DFT-r2SCAN run on tetragonal Ti2VSi2 (space group P4/mbm) finished: V/N = 14.5 A^3/atom
DFT-PBEsol run on tetragonal RbCuSi2 (space group P4_2/mmc) (remark: doubtful: two programs disagree under PBEsol) finished: V/N = 38.2 A^3/atom
SCAN run on hexagonal KSnAs (space group P6_3mc), +1% biaxial strain in the (10-10) plane finished: V/N = 31.9 A^3/atom; vs experiment: unstrained KSnAs (P63mc): volume = 31.21 Å³/atom (diffraction)
DFT-r2SCAN run on trigonal In2AlAs2Sb (space group P-3m1) finished: V/N = 23.0 A^3/atom
PBEsol+D3(BJ) run on hexagonal SrAu3Al2 (space group P6/mmm) finished: V/N = 19.2 A^3/atom
DFT-r2SCAN run on monoclinic PbAg2GeS3Se (space group P2_1) finished: V/N = 23.8 A^3/atom
BEEF-vdW run on tetragonal SrRuO3 (space group I4/mcm), at 1.5 GPa finished: V/N = 12.5 A^3/atom; vs experiment: SrRuO3 (Pnma) at ambient pressure: volume = 12.08 Å³/atom (diffraction)
DFT-PBEsol run on La3Cu (space group Cmcm) finished: V/N = 28.5 A^3/atom
vdW-DF3-opt2 run on triclinic C8H12Se4 (space group P-1) finished: V/N = 11.8 A^3/atom
GFN1-xTB (tight binding) run on trigonal Ga4NP2As (space group P3m1), at 7.5 GPa finished: V/N = 18.9 A^3/atom
DFT-PBEsol run on D022 VPd3 (space group I4/mmm) finished: V/N = 14.0 A^3/atom; vs experiment: volume = 14.34 Å³/atom (diffraction)
DFT-r2SCAN run on cubic CaSnS3 (space group Pm-3m), at 12 GPa finished: V/N = 21.4 A^3/atom
HSE03+SOC run on trigonal BaLuP2O8 (space group P-3m1), -1% biaxial strain in the (0001) plane finished: V/N = 15.7 A^3/atom
PBE+U run on monoclinic Ca3YCr4O12 (space group Pm) finished: V/N = 11.0 A^3/atom
DFT-PBEsol run on Cr8Ir (space group I4/mmm), -1.5% uniaxial strain along [001] finished: V/N = 11.5 A^3/atom
DFT (LDA) run on hexagonal GeSe (space group P6_3mc) finished: V/N = 26.4 A^3/atom; vs experiment: GeSe (Pnma): volume = 22.57 Å³/atom (diffraction)
MACE-MPA-0 (machine-learned potential) run on trigonal V2Ru (space group P-3m1) finished: V/N = 13.5 A^3/atom
DFT-PBEsol run on Ag3HfF7 (space group R3m) finished: V/N = 13.8 A^3/atom
vdW-DF2 run on monoclinic Cs2SrZn2S4 (space group C2/m) finished: V/N = 30.3 A^3/atom
DFT-PBEsol run on tetragonal CuGaSnSe4 (space group I-4) finished: V/N = 24.3 A^3/atom
PET-OMAD-S (machine-learned potential) run on monoclinic Cs4ZnCdSb2H2 (space group Pm), -0.5% uniaxial strain along [001] finished: V/N = 35.8 A^3/atom
DFT-HSE06 run on cubic Sc3Sn (space group Pm-3m) finished: V/N = 23.1 A^3/atom
DFT-PBEsol run on Sc4SnAsTe2 (space group P2/m) finished: V/N = 23.4 A^3/atom
MACE-MPA-0 (machine-learned potential) run on rhombohedral Li7NbO6 (space group R3), +2% biaxial strain in the (11-20) plane finished: V/N = 9.8 A^3/atom